At the HSE06 hybrid DFT level, trigonal Pb5Ta4O15 in P-3m1, trigonal shows a computed minimum vertical gap between the valence and conduction bands of 4.08 eV, a crystal density of 10.21 g/cc and a formation energy with respect to competing phases of 56 meV per atom.
According to HSE06 hybrid DFT, red zinc diphosphide has a computed minimum vertical gap between the valence and conduction bands of 2.28 eV. When ZnP2 (P43212) is measured, the smallest direct gap is 2.46 eV (at an unstated temperature).
According to HSE06 hybrid DFT, rhombohedral K3ScBr6 in R-3, rhombohedral has a computed minimum vertical gap between the valence and conduction bands of 4.83 eV and a computed band-gap energy (incl. SOC) of 4.71 eV.
At the HSE06 hybrid DFT level, Ba11Sb4Te5 in Cc shows a computed minimum vertical gap between the valence and conduction bands of 1.43 eV and a computed band-gap energy (incl. SOC) of 1.34 eV.
According to HSE06 hybrid DFT, distorted inverse spinel lithium copper vanadate has a computed minimum vertical gap between the valence and conduction bands of 3.46 eV. Measurements on LiCuVO4 (Imma) find an optical gap of 2.15 eV (single crystal, along b, ellipsometry on cooling).
According to HSE06 hybrid DFT, KBaZrTaO6 in F-43m has a computed minimum vertical gap between the valence and conduction bands of 4.14 eV.
According to HSE06 hybrid DFT, rhombohedral cadmium metastannate has a computed minimum vertical gap between the valence and conduction bands of 2.87 eV and a computed band-gap energy (incl. SOC) of 2.79 eV. Experiment gives CdSnO3 (R-3) a band gap of 3.07 eV (ilmenite).
According to HSE06 hybrid DFT, TlBO3 in C2/c has a computed minimum vertical gap between the valence and conduction bands of 2.64 eV and a computed band-gap energy (incl. SOC) of 2.58 eV.